1. Li$_{2}$RaGeSe$_{4}$ (I$\bar{4}$2m): r2SCAN+D3(BJ)-ATM (remark: without LO-TO splitting) maximum zone-center phonon frequency (no LO-TO splitting) 298 cm⁻¹
2. Cs$_{2}$Ag$_{2}$SeTe (P$\bar{6}$m2): AM05 (remark: without LO-TO splitting) maximum zone-center phonon frequency (no LO-TO splitting) 159 cm⁻¹
3. Ti$_{3}$Pt$_{3}$Ge$_{2}$Sn (I$\bar{4}$m2): PBEsol (remark: without LO-TO splitting) maximum zone-center phonon frequency (no LO-TO splitting) 285 cm⁻¹
4. NbMoS$_{3}$Se (P3m1): HSE06+D3(BJ) (remark: without LO-TO splitting) maximum zone-center phonon frequency (no LO-TO splitting) 455 cm⁻¹
5. BaZnTiSe$_{4}$ (P4/nbm): PBEsol (remark: without LO-TO splitting) maximum zone-center phonon frequency (no LO-TO splitting) 349 cm⁻¹
6. Cu$_{3}$AsTe$_{2}$Se$_{2}$ (C2), +3% strain along [001], no Poisson relaxation: PBEsol (remark: without LO-TO splitting) maximum zone-center phonon frequency (no LO-TO splitting) 206 cm⁻¹
7. LuBiV$_{2}$O$_{8}$ (I$\bar{4}$): PET-OMat-S (machine-learned potential) (remark: without LO-TO splitting) maximum zone-center phonon frequency (no LO-TO splitting) 794 cm⁻¹
8. CaTa$_{2}$O$_{6}$ (C2/m): r²SCAN (remark: without LO-TO splitting) maximum zone-center phonon frequency (no LO-TO splitting) 863 cm⁻¹
9. Sn6Si3Ge (R3m), at 6 GPa: r²SCAN (remark: without LO-TO splitting) maximum zone-center phonon frequency (no LO-TO splitting) 399 cm⁻¹
10. CaCuO2 (P4/mmm), +1.5% uniaxial strain along [110]: r²SCAN (remark: without LO-TO splitting) maximum zone-center phonon frequency (no LO-TO splitting) 585 cm⁻¹; vs lab value: CaCuO2 (infinite-layer, P4/mmm): highest zone-centre phonon = 573 cm⁻¹ (film, 300 K, infrared reflectivity)
11. Ti$_{2}$HfBi (P4/mmm), lattice parameters set to Ti$_{2}$TaBi values: HSE12s (remark: without LO-TO splitting) maximum zone-center phonon frequency (no LO-TO splitting) 249 cm⁻¹
12. LiS8 (P-1), at 4.5 GPa: rVV10 (remark: without LO-TO splitting) maximum zone-center phonon frequency (no LO-TO splitting) 682 cm⁻¹